Within r2SCAN+U+rVV10, chromium pentafluoride in Pbcm, no. 57 is found to have a net moment of 0.0 μB per atom.

Within r²SCAN, LaNa₃O₃ in P3̄1m, no. 162 is found to have a density of 3.87 g/cm³, an energy above competing phases of 131 meV/atom and a cohesive energy of 4.34 eV/atom.

Mo6Fe7 in R-3m was studied in r²SCAN, where its lead of the lowest order, collinear or not, over parallel spins equals 25 meV per magnetic atom.

Within DFT (HSE06), Zn3MnS4 in P3m1 (start: HSE06) is found to have a band gap of the HSE06 run from which G0W0 starts of 3.44 eV.

Within r²SCAN, Ni₃Zr₇ in P6₃mc, no. 186 is found to have a shear modulus of 31 GPa and a Young's modulus of 85 GPa.

Within r2SCAN+rVV10, BiAgPd₂ in Fm3̄m, no. 225 is found to have a net moment of 0.0 μB per atom.

1T-niobium ditelluride was studied in PBEsol+DMFT at 600 K with a fixed double counting, where its magnetic ions' share of the states at the poorer edge of the gap by DMFT, taken as 0 if there is no gap or a wide band sets it equals 0.00 %.

Within r²SCAN, AlCo₄Mn₃ in I4/mmm, no. 139 is found to have a shear modulus of 125 GPa and a Young's modulus of 311 GPa.

Within r²SCAN, AlZnON in Pca2₁, no. 29 is found to have a bulk modulus of 177 GPa.

Within r²SCAN, Ga₂VTi₃N₂ in P3m1, no. 156 is found to have a shear modulus of 123 GPa and a Young's modulus of 297 GPa.

sulvanite Cu3NbS4 in P-43m was studied in derived from the RPA on formation and cohesion (on r2SCAN's orbitals), where its formation energy per S atom by the RPA equals -1.35 eV.

Within r2SCAN+DMFT at 300 K with a fixed double counting, Ga₃Fe₁₃ in Pm3̄m, no. 221 (double counting: fixed, bands: r2scan, kelvin: 300) is found to have a magnetic ions' share of the states at the poorer edge of the gap by DMFT, taken as 0 if there is no gap or a wide band sets it of 0.00 %.

AgBaP in P6₃/mmc, no. 194 was studied in AFQMC on cohesion (with the RPA's size correction), where its cohesive energy by AFQMC equals 3.52 eV per atom and its share of the cohesive energy that comes from correlation equals 50 %.

sibirskite (CaBO₃H) was studied in r²SCAN, where its mean linear thermal expansion at 300 K in the full quasi-harmonic approximation by r2SCAN equals 9.8 10⁻⁶/K and its share of the positive part of the expansion at 300 K that modes with a negative Grüneisen parameter cancel, by r2SCAN equals 8 %.

Within r²SCAN, GaBaF₅ in P2₁2₁2₁, no. 19 is found to have a density of 5.14 g/cm³, an energy above competing phases of -77 meV/atom and a cohesive energy of 4.85 eV/atom.

Within r2SCAN+rVV10, Janus SnSeS in P3m1, no. 156 is found to have a net moment of 0.0 μB per atom.

In the lab, ZnGeP2 (I-42d) shows a volume of 20.05 Å³/atom (diffraction). chalcopyrite-type ZGP was studied in r²SCAN, where its volume equals 20 Å³ per atom.

Within r²SCAN, PdDy₂Ge in P2₁/m, no. 11 is found to have a density of 9.21 g/cm³, an energy above competing phases of 16 meV/atom and a states at Fermi level of 0.20 per eV per atom.

SnAl₂MgN₄ in I4̄2m, no. 121 was studied in r²SCAN, where its energy of formation equals -1.0 eV per atom.

The (110) surface of RbSc2F7 in Cmmm was studied in r²SCAN, where its surface energy equals 0.4 J/m².

Within r²SCAN, Ta₃AlO₉ in P6̄c2, no. 188 is found to have a density of 4.69 g/cm³, an energy above competing phases of 255 meV/atom and a cohesive energy of 6.97 eV/atom.

L21 SnPd₂Tm was studied in r2SCAN+rVV10, where its density equals 11.31 g/cm³, its energy above competing phases equals -36 meV/atom and its states at Fermi level equals 0.41 per eV per atom.

Within r2SCAN+rVV10, lithium borohydride monoammoniate in P2₁2₁2₁, no. 19 is found to have a volume of 9 Å³ per atom.

Al₂Pd in Fm3̄m, no. 225 was studied in r²SCAN, where its net moment equals 0.0 μB per atom.